{"compound": "Ga4N3P", "space_group": "No. 160", "system": "under an applied pressure of 6 GPa", "method": "GFN1-xTB (tight binding)", "volume [A^3/atom]": 14.5}
{"compound": "TaRu", "space_group": "P4/mmm", "system": "-0.75% uniaxial strain along [001]", "method": "DFT (r2SCAN)", "volume [A^3/atom]": 15.7, "expt.": "unstrained TaRu (P4/mmm): volume 15.96 Å³/atom (diffraction)"}
{"compound": "Y8C2BiPb3", "space_group": "Amm2", "system": "-0.8% biaxial strain in the (001) plane", "method": "DFT (r2SCAN)", "volume [A^3/atom]": 26.3}
{"compound": "FePt4Zn", "space_group": "P4/mmm", "system": "-3% biaxial strain in the (001) plane", "method": "DFT-PBEsol", "volume [A^3/atom]": 13.8}
{"compound": "Ta8Ru", "space_group": "I4/mmm", "system": "+3% biaxial strain in the (100) plane", "method": "PET-OMAD-S (machine-learned potential)", "volume [A^3/atom]": 17.6}
{"compound": "Li2TeCl6", "space_group": "No. 162", "method": "HSE06+D3", "volume [A^3/atom]": 24.0}
{"compound": "Sr2Pd3Sb4", "space_group": "P-4m2", "method": "DFT-PBEsol", "volume [A^3/atom]": 25.0}
{"compound": "ordered LiAuSe0.5S0.5", "space_group": "No. 12", "system": "-0.5% (010) biaxial strain", "method": "DFT-PBEsol", "volume [A^3/atom]": 23.3}